PBEsol gives Hf2ZrNbO8 (Amm2) (-0.75% uniaxial strain along [100]) a V/N of 10.8 A^3/atom.
PBEsol predicts that In2PSb (P3m1) has a V/N of 29.8 A^3/atom.
PBE+U gives LiMn2F6 (P321) a V/N of 11.9 A^3/atom.
GFN1-xTB (tight binding) predicts that C (R-3m) has a V/N of 8.7 A^3/atom. When C (Fd-3m) is measured, the volume is 5.67 Å³/atom (293 K, diffraction).
PET-MAD-S 1.6+D3(BJ) (machine-learned potential) predicts that Ga4AlAsPSb3 (Cm) (uniaxial [001] strain of +1.5%) has a V/N of 25.6 A^3/atom.
PBE predicts that CrFeNi2P2 (P-62m) ((0001)-plane biaxial strain: -3%) has a V/N of 10.9 A^3/atom.
GFN1-xTB (tight binding) predicts that 3R-WSe2 (R3m) (remark: doubtful: it relaxed to a cell whose proportions differ from the given one's by over 8%) has a V/N of 18.7 A^3/atom. In experiments on WSe2 (P63/mmc), the volume is 20.15 Å³/atom (diffraction).
MACE-MPA-0 (machine-learned potential) gives HgBiO2 (P6_3/mmc) a V/N of 19.9 A^3/atom.
MACE-MPA-0 (machine-learned potential) predicts that TiWGe (P-62m) has a V/N of 15.8 A^3/atom.
MACE-MPA-0 (machine-learned potential) predicts that Na6CS (P-6m2) has a V/N of 22.0 A^3/atom.
PBE gives CdSeO4 (Cmcm) a V/N of 15.2 A^3/atom.
PET-OMat-S (machine-learned potential) gives BaCaZr2O6 (P4/mmm) (under 3 GPa) a V/N of 14.4 A^3/atom.